Computed values

Task: estimate the rSCAN result for AuCrO2 (space group No. 166) (remark: not the ground state).
Answer: maximum local spin moment 2.895 Bohr magnetons

Task: estimate the DFT-LDA result for CdI2-type Te2Ti ((0001) biaxial strain, ε = +2%).
Answer: cell volume per atom 26 Å^3/atom
When unstrained Te2Ti (P-3m1) is measured, the volume is 26.76 Å³/atom (diffraction).